Computed values

With r²SCAN, we obtain for rhombohedral Ni3AgCu2Al2 (space group R3m, no. 160) (fixed Ni3AgCu2Sn2 cell) a mean density of states in a window of roughly ±0.2 eV centred on E_F of 0.595 states/eV per atom.

When unstrained HgO (montroydite, Pnma) is measured, the band gap is 1.9 eV. Calculations on montroydite (mercury oxide) (space group Pnma, no. 62) (+1.5% axial strain along [100] at fixed cross-section) with HSE06@PBE yield a calculated energy gap of 2.11 eV.

Calculations on NaGaSTe (space group Ima2) (at 4.5 GPa) with TASK yield a calculated energy gap of 2.08 eV.

With HSE06+D3(BJ), we obtain for rhombohedral Cu2RhBr6 (space group R-3, no. 148) a calculated energy gap of 0.00 eV.

Calculations on triclinic Na2ZnBr2I2 (space group P1, no. 1) with HSE (remark: doubtful) yield a hole effective mass m_h* harmonically averaged over directions of 1.722 mₑ.

Calculations on MnPt6Ni (space group P4/mmm) with PET-OMat-S (machine-learned potential) yield a cell volume per atom of 14.8 Å³/atom.

With GGA-PBEsol, we obtain for tetragonal VMn2 (space group I4/mmm, no. 139) a mean density of states in a window of roughly ±0.2 eV centred on E_F of 1.135 states/eV per atom and a mean Fermi speed of 3.171 10⁵ m/s.

Calculations on monoclinic SnAs (tin arsenide) (space group C2/m, no. 12) with rev-vdW-DF2 yield a cell volume per atom of 27.9 Å³/atom.

With r²SCAN, we obtain for Cs4Au2PBi (space group Amm2) (on the lattice of Cs4Ag2PBi) a median optical transition energy E_med of 3.329 eV.

With r²SCAN+D3(BJ), we obtain for rhombohedral As2S2Se (space group R-3m, no. 166) (remark: doubtful) an average electron effective mass of 0.19 mₑ.

Calculations on Cd3SSe2 (space group P3m1) with TPSS yield a calculated direct gap E_g,dir of 0.852 eV.

Calculations on monoclinic Mg2Fe2Ge2N (space group C2/m, no. 12) ((010) in-plane biaxial strain of +0.5%) with PET-MAD-S 1.6 (machine-learned potential) yield an E(ε) − E(0) of 0.249 meV per atom and a direction-averaged in-plane stress σ_ip (positive for tension) of 0.594 GPa.

Calculations on tetragonal TaW2Al5 (space group P4/mmm, no. 123) with TPSS yield a mean density of states in a window of roughly ±0.2 eV centred on E_F of 0.678 states/eV per atom.

Calculations on half-Heusler TbNiBi with LDA+U yield a cell volume per atom of 21.3 Å³/atom.

Experiment gives Xe (solid, Fm-3m) a refractive index of 1.485 (at 589 nm, 80 K). With HSE06+D3, we obtain for cubic Xe (xenon) (space group Im-3m, no. 229) a photon energy at which the absorption coefficient reaches 10 μm⁻¹ of 7.993 eV, a reflectivity R(λ = 589 nm) of 3.276 %, a refractive index n (λ = 589 nm) of 1.442, an imaginary part of the refractive index at 589 nm of 0.000, a refractive index n (λ = 193 nm) of 1.609 and an imaginary part of the refractive index at 193 nm of 0.000.

Calculations on rhombohedral ScOF (scandium oxyfluoride) (space group R-3m, no. 166) with HSE yield a calculated direct gap E_g,dir of 6.317 eV.

With HSE12s, we obtain for C6H18Br2N2Pd (space group C2/m) a calculated direct gap E_g,dir of 3.818 eV.

Calculations on monoclinic Ni5S5O3 (space group Cm, no. 8) with DFT-LDA yield a mean density of states in a window of roughly ±0.4 eV centred on E_F of 0.656 states/eV per atom.

Calculations on tetragonal Be2Mg3SSe4 (space group I-4m2, no. 119) with evGW@r²SCAN yield a calculated energy gap of 4.67 eV.

With GGA-PBEsol, we obtain for orthorhombic HfTi7N8O4 (space group Imm2, no. 44) a cell volume per atom of 14.3 Å³/atom.

In the lab, Te (P3121) shows a volume of 33.99 Å³/atom (diffraction). Calculations on cubic Te (tellurium) (space group Pm-3m, no. 221) with r²SCAN yield a cell volume per atom of 32.4 Å³/atom.

With r²SCAN, we obtain for Ti2WPt3 (space group P3m1) a calculated energy gap of 0.00 eV.

With SCAN, we obtain for monoclinic Pb2LaTaO6 (space group C2/m, no. 12) (remark: doubtful: it includes the strain energy of another functional's geometry) a formation energy per atom of -2.53 eV/atom.

Calculations on orthorhombic Hg2Ga3AlIn2 (space group Immm, no. 71) with HSE yield a cell volume per atom of 22.1 Å³/atom.